Formula & Symmetry & Theory & Remark & Calculated band gap [eV] & experiment \\
\hline
monoclinic Ac$_{2}$As$_{2}$N$_{2}$U & C2/m & DFT-HSE06 & - & 1.28 & - \\
monoclinic FeSe$_{4}$Ta$_{2}$ & C2/m & DFT-HSE06 & - & 0.00 & - \\
Ti4CSb2N & P-3m1 & DFT-r2SCAN & - & 0.00 & - \\
PtF4 & Fdd2 & DFT-HSE06 & - & 3.44 & - \\
rhombohedral B$_{2}$O$_{6}$PuSr & R-3 & DFT-HSE06 & - & 3.12 & - \\
monoclinic I$_{6}$LiTlV & C2 & DFT-HSE06 & - & 0.00 & - \\
orthorhombic AgPdS$_{4}$Sn & Imma & DFT-HSE06 & - & 0.00 & - \\
Cs4USe5 & I4 & DFT-HSE06 & - & 1.76 & - \\
Pt2SnTe3 & P-3m1 & DFT-HSE06 & - & 0.00 & - \\
monoclinic EuGe$_{2}$O$_{7}$Y & C2 & DFT-HSE06 & - & 3.54 & - \\
triclinic Ag$_{2}$Br$_{8}$CsRu & P-1 & DFT-HSE06 & - & 0.40 & - \\
monoclinic FMoO$_{4}$Tm & P2$_{1}$/c & DFT-HSE06 & 4f levels left out & 5.23 & - \\
monoclinic Br$_{8}$CaPb$_{2}$Sn & P2/m & DFT-HSE06 & - & 3.11 & - \\
tetragonal BaSe$_{3}$ & P-42$_{1}$m & DFT-HSE06 & - & 1.91 & band gap 1.6 eV (powder, optical absorption edge) \\
orthorhombic Ga$_{2}$GeRh & Cmcm & DFT-r2SCAN & - & 0.00 & - \\
Sr2PtScO6 & Fm-3m & DFT-HSE06 & - & 0.00 & - \\
monoclinic Li$_{3}$Mg$_{2}$O$_{6}$Ru & C2/m & DFT-HSE06 & - & 2.83 & - \\
Sr2ScSbO6 & C2/m & DFT-HSE06 & - & 5.61 & - \\
trigonal Cl$_{3}$InTl & P-3 & r2SCAN+rVV10 & - & 3.32 & - \\
CaTi4N6 & Cmcm & DFT-HSE06 & - & 1.09 & - \\
tetragonal copper nitroprusside (C$_{5}$CuFeN$_{6}$O) & - & DFT-HSE06 & - & 3.93 & - \\
Cs2NaHoCl6 & Fm-3m & DFT-HSE06 & 4f levels left out & 6.66 & - \\
rhombohedral Ce$_{3}$K$_{3}$S$_{8}$U & R-3m & DFT-HSE06 & - & 2.61 & - \\
monoclinic CsN$_{2}$O$_{6}$ & C2/c & DFT-HSE06 & - & 0.21 & - \\